First-principles data

## InGaAl₂N₄ [Cm], (001)-plane biaxial strain: +1%
PBEsol results
lattice constant a: 12.02 Å
lattice constant b: 3.255 Å
lattice constant c: 5.586 Å
density: 5.084 g/cm³
mean distance to the nearest neighbour: 1.936 Å
shortest distance from Al to its first shell of neighbours: 1.879 Å

## InAlBi2 [R-3m], -1.5% uniaxial strain along [0001]
PBE results
lattice constant a: 4.294 Å
lattice constant c: 21.96 Å
density: 7.953 g/cm³
mean distance to the nearest neighbour: 3.020 Å
shortest distance from Al to its first shell of neighbours: 2.954 Å
longest distance from Al to its first shell of neighbours: 2.954 Å

## LiVF₃ [R3̄], (0001)-plane biaxial strain: -0.5%
PBEsol results
lattice constant a: 4.804 Å
lattice constant c: 15.13 Å
density: 3.784 g/cm³
mean distance to the nearest neighbour: 1.931 Å
shortest distance from Li to its first shell of neighbours: 1.899 Å
longest distance from Li to its first shell of neighbours: 2.115 Å

## Mg₂SnGeO₄ [Cm]
PBEsol results
lattice constant a: 4.356 Å
lattice constant b: 4.284 Å
lattice constant c: 10.95 Å
density: 4.941 g/cm³
mean distance to the nearest neighbour: 2.046 Å
β of the conventional cell: 91.27 °

## TiNiCu [I4mm], uniaxial strain ∥ [110]: +2%
LDA results
lattice constant a: 3.091 Å
lattice constant c: 7.669 Å
density: 7.710 g/cm³
mean distance to the nearest neighbour: 2.486 Å
shortest distance from Cu to its first shell of neighbours: 2.497 Å
longest distance from Cu to its first shell of neighbours: 2.582 Å

## LiNi₂PbF₉ [C2/c]
PBE+U results
lattice constant a: 6.459 Å
lattice constant b: 13.51 Å
lattice constant c: 7.430 Å
β of the conventional cell: 90.20 °

## hafnium titanate (HfTiO₄) [P2₁/m]
r2SCAN results
lattice constant a: 5.272 Å
lattice constant b: 3.370 Å
lattice constant c: 7.404 Å
density: 7.542 g/cm³
mean distance to the nearest neighbour: 1.976 Å
β of the conventional cell: 103.6 °
expt.: HfTiO4 (Pbcn): density = 7.21 g/cm³

## Ta₂WMoC₄ [Amm2], (010)-plane biaxial strain: -1.5%
r2SCAN results
lattice constant a: 2.927 Å
lattice constant b: 5.735 Å
lattice constant c: 10.16 Å
density: 13.43 g/cm³
mean distance to the nearest neighbour: 2.185 Å
shortest distance from C to its first shell of neighbours: 2.170 Å

## CuC₂N₂S₂ [P1̄]
PBE+D3(BJ) results
lattice constant a: 3.819 Å
lattice constant b: 5.530 Å
lattice constant c: 5.987 Å
density: 2.545 g/cm³
mean distance to the nearest neighbour: 1.408 Å
expt.: a = 3.916, b = 5.656, c = 6.068 Å (triclinic chain structure, 295 K, synchrotron powder XRD, on the paper's own axes), density = 2.356 g/cm³

## MgHgCrF₆ [P4₂nm]
PBE+U results
lattice constant a: 4.931 Å
lattice constant c: 10.32 Å

## In₃GaSe₄ [P3m1]
PBE+D3(BJ) results
lattice constant a: 3.967 Å
lattice constant c: 32.92 Å
density: 5.405 g/cm³
mean distance to the nearest neighbour: 2.617 Å

## AlB₂N₃ [C2/m], under an applied pressure of 1.5 GPa
r2SCAN+rVV10 results
lattice constant a: 13.17 Å
lattice constant b: 2.645 Å
lattice constant c: 8.168 Å
density: 2.526 g/cm³
mean distance to the nearest neighbour: 1.491 Å
shortest distance from N to its first shell of neighbours: 1.416 Å

## Sn₂OF₂ [C2/m], uniaxial strain ∥ [001]: -0.75%
rev-vdW-DF2 results
lattice constant a: 9.248 Å
lattice constant b: 7.919 Å
lattice constant c: 5.141 Å
density: 5.192 g/cm³
mean distance to the nearest neighbour: 2.135 Å
shortest distance from O to its first shell of neighbours: 2.078 Å
expt.: Sn2OF2 (C2/m): a = 9.296, b = 8.076, c = 5.074 Å (diffraction structure determination, on the paper's own axes); unstrained Sn2OF2 (C2/m): density = 5.11 g/cm³ (single crystal, measured density)

## Y₃Sc₂InN₆ [P3m1], (0001)-plane biaxial strain: +1%
PBE results
lattice constant a: 3.404 Å
lattice constant c: 16.24 Å
density: 5.663 g/cm³
mean distance to the nearest neighbour: 2.368 Å
shortest distance from Y to its first shell of neighbours: 2.399 Å
longest distance from Y to its first shell of neighbours: 2.442 Å

## BaNi₂P₂ [I4/mmm]
PBE results
lattice constant a: 3.954 Å
lattice constant c: 11.96 Å
density: 5.623 g/cm³
mean distance to the nearest neighbour: 2.480 Å
shortest distance from Ba to its first shell of neighbours: 3.385 Å
longest distance from Ba to its first shell of neighbours: 4.073 Å
expt.: a = 3.947, c = 11.82 Å

## SrMg₂Bi₂ [P3̄m1]
PBEsol results
lattice constant a: 4.792 Å
lattice constant c: 7.888 Å
density: 5.865 g/cm³
mean distance to the nearest neighbour: 3.025 Å
shortest distance from Bi to its first shell of neighbours: 2.932 Å
longest distance from Bi to its first shell of neighbours: 2.964 Å

## MnRhGe [Ima2]
PBE results
lattice constant a: 7.134 Å
lattice constant b: 11.29 Å
lattice constant c: 6.602 Å
expt.: a = 7.12, b = 11.34, c = 6.559 Å (diffraction, on the paper's own axes)

## K2NiF4-type Sr₂MnO₄, (001)-plane biaxial strain: -0.8%
PBE results
lattice constant a: 3.782 Å
lattice constant c: 12.69 Å
density: 5.383 g/cm³
mean distance to the nearest neighbour: 2.099 Å
shortest distance from O to its first shell of neighbours: 1.891 Å
longest distance from O to its first shell of neighbours: 1.977 Å
expt.: unstrained Sr2MnO4 (K2MgF4 type, I4/mmm): a = 3.79, c = 12.43 Å

## GeSiN2O [Cm], -1.6% biaxial strain in the (100) plane
PBE results
lattice constant a: 5.732 Å
lattice constant b: 9.053 Å
lattice constant c: 4.969 Å
density: 3.728 g/cm³
mean distance to the nearest neighbour: 1.723 Å
longest distance from Ge to its first shell of neighbours: 1.849 Å

## Ni4B3 [Pnma]
PBEsol results
lattice constant a: 11.81 Å
lattice constant b: 2.979 Å
lattice constant c: 6.492 Å
density: 7.770 g/cm³
mean distance to the nearest neighbour: 1.983 Å
shortest distance from B to its first shell of neighbours: 1.784 Å
expt.: a = 11.954, b = 2.982, c = 6.568 Å (diffraction, on the paper's own axes), density = 7.55 g/cm³ (o-Ni4B3, orthorhombic)

## AuP₂Cl [Cmcm], under an applied pressure of 1.5 GPa
PBE results
lattice constant a: 4.010 Å
lattice constant b: 12.73 Å
lattice constant c: 6.530 Å
density: 5.867 g/cm³
mean distance to the nearest neighbour: 2.452 Å
mean distance from the P site to its 3 nearest neighbours: 2.335 Å

## La₂RuAlO₆ [I4/m], (001)-plane biaxial strain: -1%
PBEsol results
lattice constant a: 5.363 Å
lattice constant c: 7.879 Å
density: 7.355 g/cm³
mean distance to the nearest neighbour: 2.011 Å
shortest distance from Al to its first shell of neighbours: 1.865 Å
longest distance from Al to its first shell of neighbours: 1.911 Å

## SiGe₂N₄ [P2₁/m], (001)-plane biaxial strain: +1%
r2SCAN results
lattice constant a: 7.956 Å
lattice constant b: 3.050 Å
lattice constant c: 7.877 Å
density: 4.603 g/cm³
mean distance to the nearest neighbour: 1.780 Å
shortest distance from N to its first shell of neighbours: 1.726 Å

## L12 MnNi₃, uniaxial strain ∥ [111]: +1%
PBE results
lattice constant a: 3.573 Å
density: 8.409 g/cm³
mean distance to the nearest neighbour: 2.517 Å
shortest distance from Mn to its first shell of neighbours: 2.517 Å
longest distance from Mn to its first shell of neighbours: 2.537 Å
mean transverse strain: -0.188 %
expt.: unstrained MnNi3 (L1_2, Pm-3m): a = 3.59 Å